Computed values

r2SCAN+U, at 300 K with vibrations run on perovskite YTiO3 finished: r2SCAN+U volume at 300 K including vibrational effects = 11.77 A^3/atom [experimental value: volume = 11.47 Å³/atom (127 K, diffraction)]
r2SCAN+U, at 300 K with vibrations run on AlTiBO5 in P2_1/c finished: r2SCAN+U volume at 300 K including vibrational effects = 9.20 A^3/atom
r2SCAN+U, at 300 K with vibrations run on Li2CrO3 in C2/m finished: r2SCAN+U volume at 300 K including vibrational effects = 8.46 A^3/atom
r2SCAN+U, at 300 K with vibrations run on Pt2TiO6 in Pnnm finished: r2SCAN+U volume at 300 K including vibrational effects = 10.78 A^3/atom
r2SCAN+U, at 300 K with vibrations run on Y4Cr2NbSbO14 in C2/m finished: r2SCAN+U volume at 300 K including vibrational effects = 12.19 A^3/atom